Within PBE0@PBE, rock salt BaSe is found to have a computed band gap of 3.43 eV. Measurements on it find a band gap of 3.58 eV.
Within GW (G₀W₀@PBE), 2H-SiC (P63mc, #186) (shear strain of +2.25% between the [0001] and [1-100] directions) is found to have a computed band gap of 3.08 eV. Experiment gives unstrained SiC (2H, P63mc) a band gap of 3.33 eV (indirect, exciton gap).
trigonal KMgBiH6 (P3m1, #156) was studied in vdW-DF-C09, where its computed band gap equals 2.39 eV.
rhombohedral YSc4N5 (R-3m, #166) (uniaxially strained by +1% along [0001]) was studied in LAK, where its computed band gap equals 0.53 eV.
tetragonal Hf2ZrSiO8 (I-4m2, #119) was studied in B3LYP, where its computed band gap equals 6.20 eV.
Within r2SCAN meta-GGA, zinc blende CdS (uniaxially strained by +1.5% along [111]) is found to have a computed band gap of 1.30 eV. Measurements on unstrained CdS (zincblende, F-43m) find a band gap of 2.4 eV (300 K, direct).
Within HSE06 hybrid DFT, a sheet of ZrSn3S8 is found to have a computed band gap of 1.66 eV.
Within HSE06@PBE, rhombohedral perovskite KNbO3 (uniaxially strained by +2% along [0001]) is found to have a computed band gap of 4.39 eV.
Within HSE03, trigonal ScCu2AlO4 (P-3m1, #164) is found to have a computed band gap of 3.28 eV.
tetragonal Cs2AuPBr6 (P4/mmm, #123) was studied in MS2, where its computed band gap equals 0.00 eV.
monoclinic In2Ga5N2Sb5 (Cm, #8) was studied in PBE+D4, where its computed band gap equals 0.00 eV.
trigonal PbHgTe2 (P3m1, #156) was studied in HSE06 hybrid DFT, where its computed band gap equals 0.78 eV.
Within GW (G₀W₀@PBE), monoclinic ordered Ge0.75Si0.25O2 (C2/m, #12) (uniaxially strained by -0.8% along [100]) is found to have a computed band gap of 4.63 eV.
Within r2SCAN0, Ge5Si (Imm2) is found to have a computed band gap of 1.79 eV.
Ga7As3Sb4 (Cm) (on the lattice of In7As3Sb4) was studied in HSE06 hybrid DFT, where its computed band gap equals 0.00 eV.
Within HSE06 hybrid DFT, Ti2S2TeSe (P3m1) is found to have a computed band gap of 0.00 eV.
Within GGA-PBE, orthorhombic Hf2ZrTaO8 (Pmm2, #25) (+0.5% (001) biaxial strain) is found to have a computed band gap of 0.00 eV.
rhombohedral ordered PbSe0.2Te0.8 (R-3m, #166) (uniaxially strained by -3% along [11-20]) was studied in LAK, where its computed band gap equals 0.77 eV.
Within GGA-PBE, rhombohedral ordered AlP0.5As0.5 (R3m, #160) (uniaxially strained by -1.5% along [0001]) is found to have a computed band gap of 1.44 eV.
CsRbAg2F6 (P4/mmm) (P4/mmm order with 33% unlike pairs) was studied in r2SCAN meta-GGA, where its computed band gap equals 0.00 eV.
rhombohedral InGa2P3 (R3, #146) (P = 4.5 GPa) was studied in HSE06@PBE, where its computed band gap equals 1.82 eV.
omega-phase Ti (P = 3 GPa) was studied in r2SCAN meta-GGA, where its computed band gap equals 0.00 eV. Experiment gives Ti (P63/mmc) at ambient pressure a band gap of 0 eV (a metal, no gap).
Within PBE0, tetragonal SnSi2Ge3 (I-4m2, #119) ((001)-plane biaxial strain: +1.5%, cell clamped out of plane) is found to have a computed band gap of 1.41 eV.
trigonal GeSi5 (P31m, #157) (lattice fixed to that of SnSi5) was studied in PW91, where its computed band gap equals 0.57 eV.
monoclinic ScBiO3 (Cc, #9) was studied in GGA-PBEsol, where its computed band gap equals 2.61 eV.
orthorhombic GaNbO4 (Cmmm, #65) was studied in GW (G₀W₀@PBE), where its computed band gap equals 2.77 eV.
Na3PS4 (I-43m) (+4.5% uniaxial strain along [111], other dimensions held) was studied in HSE06@PBE, where its computed band gap equals 3.36 eV. In the lab, unstrained Na3PS4 (P-421c) shows a band gap of 4.05 eV (powder, UV-vis diffuse reflectance).
double perovskite Ca2TiSiO6 was studied in r2SCANh, where its computed band gap equals 3.76 eV.
Within HSE06@PBE, MgZnO2 (C2/m) is found to have a computed band gap of 3.79 eV. Experimentally, MgZnO2 (alloy, P63mc) has a band gap of 4.5 eV (film).
monoclinic GdBrCl2 (Pm, #6) (lattice fixed to that of LaBrCl2) was studied in GGA-PBEsol, where its computed band gap equals 1.63 eV.
Within HSE06@PBE, rhombohedral ordered Hg0.5Zn0.5S (R3m, #160) is found to have a computed band gap of 1.41 eV.
Within MS2, InAlPAs (R3m) is found to have a computed band gap of 1.04 eV.